* zinc-blende aluminum phosphide: GFN1-xTB (tight binding) average volume per atom 21.5 Å³/atom
* ordered Na0.5Li0.5Br in P4/mmm, tetragonal: PBE+D3(BJ) average volume per atom 23.0 Å³/atom
* fcc iridium in Fm-3m, cubic: DFT (r2SCAN) average volume per atom 14.2 Å³/atom; vs measured: volume 14.15 Å³/atom (diffraction)
* Hg2Pt in P4/mmm, tetragonal: DFT-PBEsol average volume per atom 22.0 Å³/atom; vs measured: volume 21.33 Å³/atom (diffraction)
* ordered Mg0.5Zn0.5O in P-6m2, hexagonal: PET-MAD-S 1.6 (machine-learned potential) average volume per atom 11.1 Å³/atom
* Ru2Mg in Fd-3m, cubic: PW91 average volume per atom 16.1 Å³/atom
* rhombohedral Sb in R-3m, -2% biaxial strain in the (0001) plane: DFT-PBEsol average volume per atom 29.4 Å³/atom; vs measured: unstrained Sb (R-3m): volume 29.96 Å³/atom (4 K, diffraction)
* Na2HgO2 in I4/mmm, at 7.5 GPa: rev-vdW-DF2 average volume per atom 13.7 Å³/atom; vs measured: Na2HgO2 (I4/mmm) at ambient pressure: volume 15.49 Å³/atom (diffraction)
* AuBe in Pm-3m, cubic: MS2 average volume per atom 12.5 Å³/atom; vs measured: AuBe (P213): volume 12.71 Å³/atom (diffraction)
* fcc calcium in Fm-3m, cubic, 1.5 GPa: r2SCAN+D3(BJ) average volume per atom 39.3 Å³/atom; vs measured: Ca (Fm-3m) at ambient pressure: volume 43.93 Å³/atom (298 K, diffraction)
* AlIn2N3 in P-3m1, trigonal: DFT (r2SCAN) average volume per atom 11.2 Å³/atom
* cubic gallium phosphide, 2 GPa: PET-OMAD-S (machine-learned potential) average volume per atom 19.6 Å³/atom; vs measured: GaP (F-43m) at ambient pressure: volume 20.24 Å³/atom (diffraction)